Computed values

Formula, Symmetry, Case, lab value, Functional, Remark, Result
K2Se3, "Cmc21, orthorhombic", (010) in-plane biaxial strain of -2%, -, CHGNet 0.3.0 (machine-learned potential), doubtful: it relaxed to a cell whose proportions differ from the given one's by over 8%; without LO-TO splitting, highest zone-center phonon frequency 179 cm⁻¹
spinel Cr2CoO4, "Fd-3m, cubic", (001) in-plane biaxial strain of -2.4%, "unstrained Cr2CoO4 (spinel, Fd-3m): saturation moment per atom = 0.0257 μB (4 K)", PBE+U, -, net magnetic moment 1.29 μB per atom
MoW, "Cmme, orthorhombic", -, -, GGA-PBEsol, -, volume 15.5 Å³ per atom
SnCdLi2S4, "I-42m, tetragonal", -, -, r²SCAN, -, density 3.419 g/cm³; mean distance to the nearest neighbour 2.429 Å; lattice constant a 5.666 Å; lattice constant c 11.29 Å; mean distance from the Li site to its 4 nearest neighbours 2.422 Å
Sn8Ge7C, "F-43m, cubic", -, -, GFN1-xTB (tight binding), without LO-TO splitting, highest zone-center phonon frequency 449 cm⁻¹
VHfO4, "I-4m2, tetragonal", -, -, RPBE+U, -, net magnetic moment 0.17 μB per atom
Sc5Y3N8, "Cmm2, orthorhombic", -, -, HSE03, -, computed band gap 0.71 eV
NbTaN2, "Ama2, orthorhombic", (100) in-plane biaxial strain of +0.8%, -, GGA-PBE, -, longest distance from Ta to its first shell of neighbours 2.251 Å; strain normal to the (100) plane -0.274 %
RhFeLiF6, "P42nm, tetragonal", -, -, PBE+U, -, formation energy -2.44 eV per atom
hexagonal FeGe, -, ferromagnetically ordered, FeGe (P213): volume = 12.89 Å³/atom (diffraction), GGA-PBEsol, -, volume 13.8 Å³ per atom
NbW2CN2, P3m1, at 8 GPa, -, PET-OMat-S (machine-learned potential), -, volume 12.4 Å³ per atom
W4SeS7, "Cm, monoclinic", (100) in-plane biaxial strain of -3.6%, -, PBE+D3(BJ), -, volume 16.7 Å³ per atom
PbSi3Ge4, "P3m1, trigonal", -, -, PET-OMat-S (machine-learned potential), -, volume 24.4 Å³ per atom
W3NbSe8, "Imm2, orthorhombic", (010) in-plane biaxial strain of -2%, -, PBE+D3(BJ), -, lattice constant a 3.251 Å; lattice constant b 25.51 Å; lattice constant c 5.631 Å; density 9.077 g/cm³; mean distance to the nearest neighbour 2.532 Å; shortest distance from Se to its first shell of neighbours 2.524 Å
CuGaSiO4, Cc, -, -, r²SCAN, -, formation energy -1.95 eV per atom
NaCdHBr2, Pmmm, -, -, HSE06@PBE, -, computed band gap 2.53 eV
MoSeTe, "P-6m2, hexagonal", -, -, PBE+D3(BJ), -, hole mass (harmonic mean over directions) 0.785 m_e; shear modulus (Hill average) 41.52 GPa; Young's modulus (Hill average) 98.75 GPa; elastic constant C11 161.3 GPa; elastic constant C12 35.08 GPa
Ba2PrSbO6, Fm-3m, "+2.4% biaxial strain in the (110) plane, other dimensions held", -, GGA-PBEsol, -, mean distance to the nearest neighbour 2.262 Å; shortest distance from Sb to its first shell of neighbours 2.035 Å; longest distance from Sb to its first shell of neighbours 2.052 Å
NbTe4, "P4/mcc, tetragonal", -, -, r²SCAN, -, elastic constant C44 14.98 GPa; Poisson's ratio (Hill average) 0.240; longitudinal speed of sound in a polycrystal 3.249 km/s; transverse speed of sound in a polycrystal 1.900 km/s; elastic Debye temperature 201.7 K
MgZn2-type Al2Hf, -, (0001) in-plane biaxial strain of +1.6%, -, GGA-PBE, -, computed band gap 0.00 eV
Cd2STe, P3m1, -, -, PET-OMat-S (machine-learned potential), without LO-TO splitting, highest zone-center phonon frequency 240 cm⁻¹
Cs2LiInBr6, P4/mmm, P4/mmm order with 67% unlike pairs, -, HSE06@PBE, -, computed band gap 2.28 eV
Bi2Sb, C2/m, -, -, GGA-PBEsol, doubtful, density of states within about 0.2 eV of the Fermi level 0.105 states/eV per atom
Ag13Mg3, "P4mm, tetragonal", (001) in-plane biaxial strain of -3%, -, PET-OMAD-S (machine-learned potential), -, "energy relative to the unstrained cell 11.19 meV/atom; mean in-plane stress, positive in tension -3.362 GPa"
Ti2VS2Se4, P3m1, +1.5% uniaxial strain along [1-100], -, PBE+D3(BJ), -, "density of states within about 0.2 eV of the Fermi level 0.357 states/eV per atom; spin polarisation near the Fermi level 25.26 %; largest spin moment on one atom 1.046 μB; energy relative to the unstrained cell 1.335 meV/atom; uniaxial stress, positive in tension 1.595 GPa"
CaSnO3, R-3, -, -, GGA-PBEsol, doubtful: it includes the strain energy of another functional's geometry, formation energy -2.41 eV per atom
akimotoite (MgSiO3), R-3, -, "MgSiO3 (enstatite, Pbca): band gap = 8.8 eV (300 K, normal-incidence specular reflectance)", GGA-PBE, -, computed band gap 5.81 eV
Ni3Co3FeMn, "P-4m2, tetragonal", pressure: 3 GPa, -, GGA-PBEsol, -, volume 10.4 Å³ per atom
SnGe3O8, C2/m, -0.5% uniaxial strain along [001], -, LDA, -, mean electron effective mass 0.23 electron masses
VMnN2Br2, "P-6m2, hexagonal", (0001) in-plane biaxial strain of +0.75%, -, r²SCAN, -, density of states within about 0.2 eV of the Fermi level 0.370 states/eV per atom; spin polarisation near the Fermi level 73.38 %; largest spin moment on one atom 4.388 μB
HfLi2O3, "C2/m, monoclinic", (001) in-plane biaxial strain of +3%, -, LDA, -, volume 10.6 Å³ per atom
LuY3O6, "R3, rhombohedral", (0001) in-plane biaxial strain of +2.4%, -, GGA-PBEsol, -, hole mass (harmonic mean over directions) 1.299 m_e